First-principles data

According to PBE0, wurtzite CuH has an atomic volume of 8.1 Å^3/atom. When it is measured, the volume is 8.36 Å³/atom (diffraction). At the r2SCAN0 level, eta-AuSn₄ (#68) shows a lattice parameter a of 6.503 angstrom, a unit-cell edge length b of 11.790 angstrom and a c of 6.510 angstrom. When AuSn4 (Ccce) is measured, a = 6.516 Å (298 K, Bond X-ray diffractometry, on the paper's own axes). According to vdW-DF3-opt2, D022 VNi₃ has an atomic volume of 11.0 Å^3/atom. In the lab, VNi3 (I4/mmm) shows a volume of 11.31 Å³/atom (diffraction). According to r2SCAN0, Cs2 In2 O16 Te6 (#2) has a lattice parameter a of 5.808 angstrom, a unit-cell edge length b of 7.824 angstrom, a c of 11.295 angstrom, an α of 79.08 °, a lattice angle β of 89.51 ° and an angle between the a and b axes of 70.55 °. According to HSE06+D3, 1T-VSe2 (P-3m1) has a theoretical band-gap energy of 0.00 eV. According to rVV10, Cs2AgSbCl6 double perovskite (Fm-3m) has a lattice parameter a of 10.724 angstrom. Experimentally, it has a = 10.701 Å (powder X-ray diffraction). According to HSE06, In1 Na1 O6 Te2 (#61) has an atomic volume of 15.2 Å^3/atom. Experiment gives In1 Na1 O6 Te2 (Pbca) a volume of 14.96 Å³/atom (298 K, diffraction). According to HSE06, P1 S4 Tl3 (#62) has an atomic volume of 29.4 Å^3/atom. In the lab, P1 S4 Tl3 (Pnma) shows a volume of 26.53 Å³/atom (diffraction). According to HSE06, Heusler Mn₂VGa (#225) has a spin magnetic moment of Mn of 3.95 μB and a spin magnetic moment of V of 2.48 μB. Experimentally, Mn2VGa (Fm-3m) has an ordered moment of 1.28 μB (for Mn, with roughly 8% anti-site disorder, at 6 K, by neutron diffraction) and an ordered moment of 0.71 μB (for V, 295 K, neutron diffraction at room temperature). At the r2SCANh level, Gd2O3 (Ia-3) shows a lattice parameter a of 10.793 angstrom. Experimentally, it has a = 10.812 Å (C-rare earth (bixbyite), not the stable form). According to PBE0, LiEuPSe4 (Ama2) has a spin magnetic moment of Eu of 6.92 μB. According to r2SCAN, tetragonal LaC2 (I4/mmm) has an atomic volume of 17.1 Å^3/atom. Measurements on LaC2 (I4/mmm) find a volume of 16.95 Å³/atom (diffraction). According to PET-OMat (a learned potential that was trained on PBE), at its own relaxed structure and not DFT's, L21 Ni₂HfAl has an atomic volume of 14.0 Å^3/atom. At the HSE06 level, CdI2-type PdTe₂ (cell and ions relaxed in r2SCAN+rVV10) shows a theoretical band-gap energy of 0.00 eV. In the lab, it shows a band gap of 0 eV (C6, a metal, no gap). At the r2SCANh level, Ba1 Nd2 O10 Ti3 (#11) (remark: it relaxed far from the starting structure) shows a lattice parameter a of 7.676 angstrom, a unit-cell edge length b of 7.602 angstrom, a c of 14.448 angstrom and a lattice angle β of 97.58 °. At the HSE06 level, H3 Na1 O6 Se2 (#14) shows a lattice parameter a of 5.841 angstrom, a unit-cell edge length b of 5.101 angstrom, a c of 11.582 angstrom and a lattice angle β of 117.64 °. At the HSE06 level, monazite LaPO₄ (r²SCAN-relaxed geometry) shows a theoretical band-gap energy of 7.47 eV. As measured, it has a band gap of 8.7 eV. At the revTPSS level, karrooite (MgTi₂O₅) (#63) shows an elastic stiffness c33 of 255 GPa, an elastic stiffness c44 of 78.5 GPa and an elastic stiffness c66 of 50.6 GPa. At the RPBE level, B2 RhGa (#221) shows an E_f of -0.65 eV atom⁻¹. As measured, it has a formation enthalpy of -146 kJ/mol (give or take 0.024, by direct synthesis calorimetry). According to r2SCAN, B3 Cs1 Ge1 O7 (#33) has a lattice parameter a of 9.592 angstrom, a unit-cell edge length b of 9.866 angstrom and a c of 7.030 angstrom. Experimentally, it has a = 9.542, b = 9.823, c = 7.009 Å (293 K, diffraction, on the paper's own axes). At the revPBE+D3 level, CuSO4 (Pnma) shows a clamped-ion dielectric permittivity ε(∞) of 7.06. At the PBE+D3 level, Bi3FeMo2O12 (C2/c) (remark: D3 may have made this false) shows a clamped-ion dielectric permittivity ε(∞) of 6.34. At the r2SCAN+rVV10, Reuss's bound at 300 K level, Cs2CuCl4 (Pnma) shows a bulk modulus of 14 GPa. In the lab, Cs2CuCl4 (Pnma) shows a bulk modulus of 15 GPa. At the vdW-DF2 level, Ga1 Gd4 S9 Sb1 (#41) shows a spin magnetic moment of Gd of 6.88 μB.